At the PBE level, Na3Sb (Pmm2) shows a volume of 28.9 Å³/atom. Measurements on Na3Sb (P63/mmc) find a volume of 29.48 Å³/atom (diffraction).
At the PBE level, rutile WO₂ (P4₂/mnm) shows a volume of 11.1 Å³/atom. As measured, WO2 (P21/c) has a volume of 11.09 Å³/atom (diffraction).
According to PET-OMat-S (machine-learned potential), In₂GaBAs₄ (I4̄) (-1% biaxial strain in the (100) plane) has a volume of 23.0 Å³/atom.
According to vdW-DF2, ordered MoS₁.₂₅Se₀.₇₅ (Cm) (-1.2% biaxial strain in the (100) plane) has a volume of 21.2 Å³/atom.
At the r2SCAN level, MgZnO2 (Pmc21) (-1.6% uniaxial strain along [100]) shows a volume of 11.8 Å³/atom.
According to PET-MAD-S 1.6 (machine-learned potential), Ga3AlAs4 (R3m) has a volume of 22.8 Å³/atom.
At the PET-OMat-S (machine-learned potential) level, B2 IrAl (Pm-3m) shows a volume of 13.7 Å³/atom.
According to LDA, Ge₅Si (I4̄m2) has a volume of 21.8 Å³/atom.
At the rev-vdW-DF2 level, TiNbAl₆ (C2/m) shows a volume of 15.9 Å³/atom.
According to PBE, HfSc₃N₄ (Pm3̄m) has a volume of 11.5 Å³/atom.
At the PET-OMat-S (machine-learned potential) level, ordered Zr₀.₅Ti₀.₅N (P4/mmm) shows a volume of 11.0 Å³/atom.
According to MACE-MPA-0 (machine-learned potential), PrB₆ (Pm3̄m) (remark: not the ground state) has a volume of 10.4 Å³/atom. Measurements on PrB6 (Pm-3m) find a volume of 10.00 Å³/atom (diffraction).